Within RPBE, anti-Ruddlesden-Popper Sr4Sb2O [I4/mmm] is found to have a volume of 31.9 Å³ per atom.

Within DFT (r2SCAN), TiSi3O8 [No. 122] (I-4 ordering) is found to have a volume of 18.4 Å³ per atom.

Measurements on unstrained IrGe (Pnma) find a volume of 15.37 Å³/atom (diffraction). iridium germanide (IrGe) [No. 62] ((001) biaxial strain, ε = -0.5%) was studied in DFT (r2SCAN), where its volume equals 15.6 Å³ per atom.

In experiments on BaSe (Fm-3m) at ambient pressure, the volume is 35.94 Å³/atom (diffraction). rocksalt barium monoselenide (under 0.5 GPa) was studied in AM05, where its volume equals 35.5 Å³ per atom.

Within DFT-PBEsol, Mn2CoCuGe2 [P-6m2] is found to have a volume of 12.2 Å³ per atom.

Within DFT (LDA), SnGeO4 [F-43m] is found to have a volume of 23.4 Å³ per atom.

HfSi5N8 [No. 82] was studied in GFN1-xTB (tight binding), where its volume equals 11.0 Å³ per atom.

Within DFT-PBE, Ge3Si2C7 [Cm] (+1.2% biaxial strain in the (100) plane) is found to have a volume of 11.4 Å³ per atom.

Within MACE-MPA-0 (machine-learned potential), TbGaAs [P-6m2] is found to have a volume of 21.2 Å³ per atom.

SiGe7 [Amm2] (-1% uniaxial strain along [010]) was studied in DFT-PBE, where its volume equals 23.4 Å³ per atom.

lanthanum lutetium aluminum oxide (LaLuAl2O6) [No. 164] was studied in DFT-PBE, where its volume equals 12.7 Å³ per atom.

SiGe2C [P-4m2] (+1% uniaxial strain along [100]) was studied in DFT-PBEsol, where its volume equals 16.5 Å³ per atom.